Calculated properties

the β-stannous fluoride (001) surface [#19] (16.3 Å film) was studied in HSEsol, where its ionization potential equals 6.3 eV.

Within HSE06@PBE, the (010) surface of CdHgZnTe3 [Imm2] (9.0 Å film) is found to have an ionization potential of 5.5 eV.

Within PBE+D3(BJ), an isolated sheet of BiSb3S3Te3 [#8] (2 layers) (remark: doubtful) is found to have an ionization potential of 5.0 eV.

A (100) film of BaHCl (about 9 Å thick, with Pb for the outermost Ba) was studied in HSE06@PBE, where its ionization potential equals 5.4 eV.

An isolated sheet of tungsten disulfide [#194] (2 layers) was studied in r²SCAN+rVV10, where its ionization potential equals 5.5 eV. When WS2 (R3m) is measured, the ionisation energy is 5.74 eV (film, 1 layer).

the ordered In0.4Ga0.6Sb (100) surface [#44] (4.4 Å film) was studied in PBEsol, where its ionization potential equals 4.8 eV.

Within PBEsol, an isolated sheet of ordered BiSbSe0.5Te2.5 is found to have an ionization potential of 5.2 eV.

Within PBEsol, the chalcopyrite copper gallium sulfide (110) surface (5.6 Å film) is found to have an ionization potential of 5.5 eV.

the ordered Ge0.5Si0.5O2 (110) surface [#109] (8.7 Å film) was studied in optB88-vdW, where its ionization potential equals 8.7 eV.

Within HSE06, the sphalerite zinc telluride (110) surface (8.7 Å film) is found to have an ionization potential of 5.8 eV. In the lab, it shows an ionisation energy of 5.76 eV ((110) face).

Within LDA, the rock-salt potassium chloride (001) surface (12.5 Å film) is found to have an ionization potential of 6.4 eV. In the lab, KCl (Fm-3m) shows an ionisation energy of 8.6 eV (slow-electron absorption).

Within HSE06@PBE, a (010)-oriented slab of zirconia (about 8 Å thick) is found to have an ionization potential of 4.9 eV.

the orthorhombic copper germanium selenide (100) surface [#44] (10.1 Å film) was studied in PBE, where its ionization potential equals 5.0 eV.

Within LDA, the Sc3Y2N5 (100) surface [#12] (19.1 Å film) is found to have an ionization potential of 3.0 eV.

Within rev-vdW-DF2, the α-LiSiNO (100) surface (13.0 Å film) is found to have an ionization potential of 6.2 eV.

Within r²SCAN+rVV10, the (110) surface of NbFeSb [F-43m] (4.2 Å film) (remark: doubtful) is found to have an ionization potential of 4.2 eV.

Within LDA, the CuPN2 (110) surface [#122] (4.6 Å film) is found to have an ionization potential of 5.9 eV.

An isolated sheet of ZnMg2Cl6 [#12] (1 layer) was studied in PBE+D3(BJ), where its ionization potential equals 8.0 eV.

the PbCaS2 (11-20) surface [#166] (6.1 Å film) was studied in HSE06@PBE, where its ionization potential equals 4.3 eV.

The (010) surface of AlNbO4 [Pnc2] (11.5 Å film) was studied in PBE, where its ionization potential equals 7.2 eV.

A sheet of MoSTe was studied in rSCAN (remark: doubtful), where its ionization potential equals 4.6 eV.

The (11-20) surface of Y2Ni2BiSb [R3m] (4.5 Å film) was studied in LDA, where its ionization potential equals 3.4 eV.

Within PBEsol, the high-temperature barium germanate (001) surface (6.4 Å film) is found to have an ionization potential of 5.3 eV.

Within PBE, the ordered Hf0.5Zr0.5O2 (010) surface [#65] (13.8 Å film) is found to have an ionization potential of 7.3 eV.

Within PBE0@PBE, the Al2GaAs3 (11-20) surface [#156] (8.0 Å film) is found to have an ionization potential of 6.0 eV.

An isolated sheet of ordered BiSbSe1.5S1.5 [#8] (2 layers) was studied in PBE+D3(BJ) (remark: doubtful), where its ionization potential equals 5.7 eV.

Within HSE06@PBE, a sheet of In4Se3S [Cm] (2 layers) (remark: doubtful) is found to have an ionization potential of 6.3 eV.

The (001) surface of NaH [Fm-3m] (7.2 Å film) was studied in r²SCAN, where its ionization potential equals 4.4 eV.

The (11-20) surface of KLuS2 [R-3m] (6.0 Å film) was studied in HSE06@PBE, where its ionization potential equals 5.0 eV.

Within rev-vdW-DF2, an isolated sheet of ordered SnS0.5Se0.5 [#26] (1 layer) is found to have an ionization potential of 4.6 eV.

Within r²SCAN, the cotunnite-type barium hydride (001) surface (7.8 Å film) is found to have an ionization potential of 3.9 eV.

Within PBEsol, the (11-20) surface of CsCd4P3 [R-3m] (10.9 Å film) is found to have an ionization potential of 4.0 eV.